Simulation summary

compound & symmetry & system & method & remark & result & experiment \\
\hline
AsSb & P4/mmm & - & DFT (PBEsol) & - & N(E) within ~0.2 eV of E$_{F}$ 0.469 states/eV per atom & - \\
Ag2InGaSe4 & I-4 & - & revPBE+D3 & - & calculated minimum direct band gap 0.380 eV & AgGa0.5In0.5Se2 (alloy, I-42d): band gap 1.4 eV (optical transmission edge) \\
PdBi & P6$_{3}$/mmc & - & SevenNet-l3i5 (machine-learned potential) & - & E$_{form}$ -0.31 eV/atom & - \\
ScPdSb & F$\bar{4}$3m & at the lattice parameters of ScNiSb & DFT-LDA & - & nearest-neighbor distance averaged over all atoms 2.590 Å; ⟨d$_{NN}$⟩ (Pd site, 8-fold coordination) 2.590 Å & - \\
TiVCN & R3m & - & DFT (PBE) & - & N(E) within ~0.2 eV of E$_{F}$ 0.438 states/eV per atom; average electron speed at the Fermi level 4.131 10⁵ m/s & - \\
PtNi$_{3}$GeSi$_{3}$ & Pm & P = 3 GPa & DFT (PBEsol) & - & N(E) within ~0.2 eV of E$_{F}$ 0.298 states/eV per atom & - \\
SnYSbS$_{4}$ & I$\bar{4}$m2 & - & PET-OMAD-S (machine-learned potential) & - & E$_{form}$ -0.92 eV/atom & - \\
Ca$_{2}$TiFeO$_{6}$ & P4/mmm & - & DFT (PBE) & - & N(E) within ~0.2 eV of E$_{F}$ 0.192 states/eV per atom; spin polarization ratio near the Fermi energy -61.03 %; largest local magnetic moment (spin contribution) 2.698 μ_B & - \\
WSiC$_{2}$ & P3m1 & (0001) in-plane biaxial strain of +2.25% & LDA (VWN) & - & calculated E$_{gap}$ 0.00 eV & - \\
Mn3WP2As2 & Pm & +1.2% biaxial strain in the (001) plane & PET-OMat-S (machine-learned potential) & - & cell volume per atom 14.2 Å³ per atom & - \\
Nb$_{4}$AsP$_{3}$ & Cc & Cc ordered phase, 50% dissimilar pairs & DFT (PBE) & - & E$_{form}$ -0.94 eV/atom & - \\
AlGaPAs & Cm & - & r2SCAN meta-GGA & - & lattice parameter along the a axis 13.06 Å; b-axis lattice constant 3.937 Å; cell length c 6.815 Å; crystal density 3.899 g/cm^3; nearest-neighbor distance averaged over all atoms 2.388 Å; β (conventional cell) 100.1 ° & - \\
Fe$_{2}$Pd & I4/mmm & at the lattice parameters of Fe$_{2}$Ni & WC & - & N(E) within ~0.2 eV of E$_{F}$ 1.232 states/eV per atom; average electron speed at the Fermi level 3.256 10⁵ m/s & - \\
FePd$_{3}$PtNi$_{3}$ & P$\bar{4}$m2 & - & PET-OMat-S (machine-learned potential) & - & C44 88.79 GPa & - \\
BiSbSeTe2 & - & sheet, +1.5% biaxial strain in its plane & r²SCAN+D3(BJ) & doubtful & IP 5.27 eV & - \\
Fe$_{3}$CoPdNi & Cm & - & SevenNet-l3i5 (machine-learned potential) & - & cell volume per atom 12.3 Å³ per atom & - \\
InAl$_{3}$Sb$_{4}$ & Pmm2 & (100) in-plane biaxial strain of -0.75% & DFT (PBEsol) & - & calculated E$_{gap}$ 0.72 eV & - \\
Cr$_{2}$OTeI$_{2}$ & Pmm2 & - & LDA+U & - & N(E) within ~0.2 eV of E$_{F}$ 0.393 states/eV per atom; spin polarization ratio near the Fermi energy 62.34 %; largest local magnetic moment (spin contribution) 3.542 μ_B & - \\
FeCu$_{3}$ & P4/mmm & (001) in-plane biaxial strain of -1.2% & PET-OMat-S (machine-learned potential) & - & cell volume per atom 11.9 Å³ per atom & - \\
hexagonal CrTe & - & (0001) in-plane biaxial strain of +2% & r2SCAN meta-GGA & not the ground state & magnetization M 0.00 μB per atom & unstrained CrTe (P63/mmc): saturation moment per atom 1.25 μB (0 K) \\
Na$_{2}$PdC$_{2}$ & P$\bar{3}$m1 & (0001) in-plane biaxial strain of +2.4% & GLLB-SC & - & conduction-band effective mass 0.31 m0 & - \\
AuCoSe$_{2}$ & Amm2 & - & DFT (PBEsol) & doubtful & E$_{form}$ 0.18 eV/atom & - \\
TiGe2O6 & C2 & - & MS2 & - & conduction-band effective mass 1.23 m0 & - \\
KZn4As3 & P4/mmm & - & PBEsol+D3(BJ) & doubtful: it includes the strain energy of another functional's geometry & E$_{form}$ -0.21 eV/atom & - \\
Bi$_{2}$RuFeO$_{6}$ & R3 & ε_[0001] = +3.6%, uniaxial & DFT (PBEsol) & - & N(E) within ~0.2 eV of E$_{F}$ 0.687 states/eV per atom; spin polarization ratio near the Fermi energy 26.65 %; largest local magnetic moment (spin contribution) 3.620 μ_B; energy relative to the unstrained structure 2.342 meV per atom; uniaxial normal stress (compression negative) 2.022 GPa & - \\
Pb$_{2}$ZrSnO$_{6}$ & P4/mmm & - & revPBE & - & calculated E$_{gap}$ 2.28 eV & - \\
LaMnPS & P4/nmm & - & RPBE & - & magnetization M 0.43 μB per atom & - \\
W3Mo & P2/m & -2.4% biaxial strain in the (100) plane & EAM (force field) & - & cell volume per atom 15.4 Å³ per atom & - \\
PbCdSSe & R3m & - & MACE-MPA-0 (machine-learned potential) & - & Hill shear modulus 18.08 GPa; E$_{Hill}$ 48.35 GPa; C11 73.71 GPa; C12 40.82 GPa; C13 35.82 GPa; C33 73.06 GPa & - \\
Al2GaBAs4 & P-42m & -1.2% biaxial strain in the (001) plane & DFT (PBEsol) & doubtful & harmonic mean of the directional hole effective masses 0.332 m0 & - \\
Ca$_{2}$HfSnO$_{6}$ & I4/m & at the lattice parameters of Sr$_{2}$HfSnO$_{6}$ & HSE06@PBE & - & calculated E$_{gap}$ 5.09 eV & - \\
GaAl2 & P-3m1 & -1.2% biaxial strain in the (0001) plane & PET-OMat-S (machine-learned potential) & - & cell volume per atom 17.0 Å³ per atom & - \\